Calculated properties

VSrB4 (No. 191)
functional: r²SCAN
volumetric mass density: 4.854 g/cm3
nearest-neighbor distance averaged over all atoms: 2.052 angstrom
cell length a: 3.064 angstrom
c lattice constant: 7.652 angstrom
mean V-site bond distance (CN = 12): 2.327 angstrom

ZnSiO3 (zinc metasilicate) (No. 62)
functional: WC
directionally averaged hole effective mass (harmonic mean): 1.936 m₀

Ga2In3P4As (No. 119), under 1.5 GPa pressure
functional: HSE06
computed lowest direct bandgap: 1.565 eV

C2H12Ga2N2 (P21/c), +1.5% shear strain between [001] and [010]
functional: HSE06+D3
computed lowest direct bandgap: 6.118 eV
energy relative to the unstrained structure: -0.007 meV atom⁻¹
shear stress σs: 0.124 GPa

Sn2CoGd (No. 65), using the GdCoGa2 cell parameters
functional: PBEsol
total magnetic moment per atom: 1.76 Bohr magnetons per atom

Ni3Co4Pt (No. 25)
functional: r²SCAN
computed energy gap: 0.00 eV

Al6ScMg (No. 123), under biaxial strain of -1% in the (001) plane
functional: r²SCAN
atomic volume: 16.9 Å^3/atom

L10 iron palladium, magnetic configuration: parallel
functional: LDA (VWN)
DOS within ~0.4 eV of EF: 0.791 states/eV per atom
spin polarization ratio near the Fermi energy: -55.63 %
highest spin moment of any atom: 2.861 Bohr magnetons
measured: FePd (P4/mmm): ordered moment 3.01 μB (for Fe, extrapolated from room temperature to 0 K, by neutron diffraction)

Ti4Zr4CN (C2/m)
functional: PBEsol
formation energy per atom: -0.62 eV/atom

Ga2CuFe (No. 123), uniaxial [001] strain of +1.2%
functional: PBEsol
DOS within ~0.2 eV of EF: 0.563 states/eV per atom
average Fermi velocity: 4.037 10⁵ m/s
spin polarization ratio near the Fermi energy: -38.69 %
highest spin moment of any atom: 1.612 Bohr magnetons
magneto-crystalline anisotropy energy per atom (positive values indicate an easy axis): 0.059 meV atom⁻¹
MAE per unit volume (positive for easy-axis anisotropy): 0.752 MJ/m³

ZrSe2O6 (No. 164), under biaxial strain of +1.5% in the (0001) plane
functional: DSH
computed energy gap: 6.63 eV

AlIn5YN7 (No. 160)
functional: evGW0@r2SCAN
computed lowest direct bandgap: 1.338 eV

NbLu2LiO6 (No. 14), +1.6% biaxial strain in (010), no Poisson relaxation
functional: r²SCAN
computed energy gap: 3.96 eV

V2Sn2S7Se (P3m1), on the lattice of Nb2Sn2S7Se
functional: PBEsol+SOC
total magnetic moment per atom: 0.17 Bohr magnetons per atom

Sr4Se3 (R-3m)
functional: PET-OMat-S (machine-learned potential)
remark: without LO-TO splitting
maximum zone-center phonon frequency (no LO-TO splitting): 166 cm-1

Pb2H3Br (P-3m1)
functional: SevenNet-0 (machine-learned potential)
remark: doubtful: it relaxed to a cell whose proportions differ from the given one's by over 8%
formation energy per atom: 0.10 eV/atom